DFT results

Crystal & Space group & System & Functional & Remark & VBM depth below vacuum [eV] & experiment \\
\hline
Hf$_3$ZrS$_8$ & P2/m & isolated sheet, 2L & LDA & - & 6.48 & - \\
SnMgO2 & - & sheet & r²SCAN & doubtful & 5.78 & - \\
rock-salt BaO & Fm-3m & (001)-oriented surface, 5.5 Å thick film & GGA-PBEsol & - & 3.02 & BaO (Fm-3m): ionisation energy = 5 eV (photoemission threshold) \\
3R-WS$_2$ & R3m & isolated sheet, 3L & PW91 & doubtful & 5.06 & WS2 (R3m): ionisation energy = 5.74 eV (film, 1 layer) \\